First-principles data

Formula	Symmetry	Method	Result	experiment
monoclinic lanthanum phosphate	-	optB86b-vdW	elastic constant C33 184 GPa; elastic constant C44 46.3 GPa; elastic constant C66 45.7 GPa	-
delafossite cuprous aluminate	R3̄m	r2SCAN+rVV10	static dielectric constant 9.0	static permittivity = 5.5 (single crystal, along c, polarized infrared reflectance)
xenotime holmium phosphate	-	optB86b-vdW	lattice constant a 6.875 Å; lattice constant c 6.022 Å	a = 6.891, c = 6.031 Å (zircon)
PtAs₂ (platinum diarsenide)	Pa3̄	LAK	elastic constant C33 300 GPa; elastic constant C44 74.6 GPa; elastic constant C66 74.6 GPa	-
cubic Laves phase LuAl₂	Fd3̄m	revPBE	lattice constant a 7.796 Å	a = 7.742 Å (Cu2Mg type)
CuSiO₃·H₂O dioptase	-	DFT-HSE06	lattice constant a 14.626 Å; lattice constant c 7.770 Å	a = 14.61, c = 7.8 Å (dioptase (phenacite type), 298 K, X-ray diffraction)
Tl₂Cu₂SnS₄	Ibam	DFT-HSE06	volume 23.5 Å³/atom	volume = 22.58 Å³/atom (175 K, diffraction)
B1 rubidium fluoride	-	AM05	lattice constant a 5.690 Å	a = 5.64 Å (298 K)